LiZnTlSb2 [Fmm2] / DFT-r2SCAN / V/N 26.7 Å³/atom
Lu₂BeO₄ [Cmc2₁] / DFT-r2SCAN / V/N 11.7 Å³/atom
GdOsC2 [Amm2] / r2SCAN+rVV10 / ΔEf -0.12 eV/atom
EuPO₂N [Cmc2₁] / r2SCAN+rVV10 / magnetic moment 1.40 Bohr magnetons per atom
Ta3W2Ni2Os [Pmma] / DFT-PBE / density ρ 16.52 g/cm3 / energy above the lowest-energy combination of other phases 58 meV atom⁻¹ / cohesion energy 7.61 eV/atom / D(EF) 0.48 per eV per atom
LaCo₁₂B₆ [R3̄m], double counting: fixed, kelvin: 600 / PBEsol+DMFT at 600 K with a fixed double counting / spectral weight on magnetic ions normalised to the total at the poorer edge of the DMFT energy gap, assigned 0 if there is no gap or a broad band sets it 0.0 %
LiMn₂ZnN [P4/mmm] / DFT-r2SCAN / density ρ 5.32 g/cm3 / energy above the lowest-energy combination of other phases -7 meV atom⁻¹ / cohesion energy 3.28 eV/atom / D(EF) 0.38 per eV per atom
HfFe3B2 [P6/mmm] / DFT-r2SCAN / maximum magnetic moment on an individual atom 1.72 μB / magnetic polarization J 0.00 T / Fermi-level spin polarization magnitude 0.0 % / min(E_non-FM) − EFM -1 meV per magnetic atom
Pa₂GeAs₂ [P4/nmm] / DFT-PBEsol / density ρ 10.34 g/cm3 / D(EF) 0.92 per eV per atom
palladous chloride [Imma] / r2SCAN+rVV10 / V/N 22.2 Å³/atom [measured: PdCl2 (Pnnm): volume 23.33 Å³/atom (diffraction)]
AgMnF₃ [Pm3̄m] / DFT-HSE06 / calculated smallest direct band-gap energy Eg,dir 1.62 eV / density ρ 5.08 g/cm3
Li3F5 [P42/m] / DFT-PBE / ΔEf -2.17 eV/atom